DFT results

| Crystal | Space group | lab value | Theory | Mean atomic volume [A^3/atom] |
|---|---|---|---|---|
| Sr-åkermanite (Sr2MgSi2O7) | P-421m | volume = 13.81 Å³/atom (293 K, diffraction) | vdW-DF3-opt2 | 14 |
| Pb7O4(BO3)Br3 | C2/c | volume = 21.17 Å³/atom (293 K, diffraction) | r²SCAN | 22 |